Computed values

We ran r2SCAN meta-GGA on NaSiGe5 (Cmc21, no. 36) and found that its mean atomic volume is 21.4 A^3/atom.
When LaNiPt3Ga6 (P-6m2, no. 187) is calculated with DFT (PBEsol), the mean atomic volume is 16.4 A^3/atom.
When AgInSe2 (I-42d) is measured, the volume is 27.00 Å³/atom (diffraction). When AgInSe2 (C2/m, no. 12) is calculated with PET-OMAD-S (machine-learned potential), the mean atomic volume is 21.7 A^3/atom.
When CoPtNiCuAl4 (I4mm, no. 107) is calculated with DFT (PBEsol), the mean atomic volume is 12.6 A^3/atom.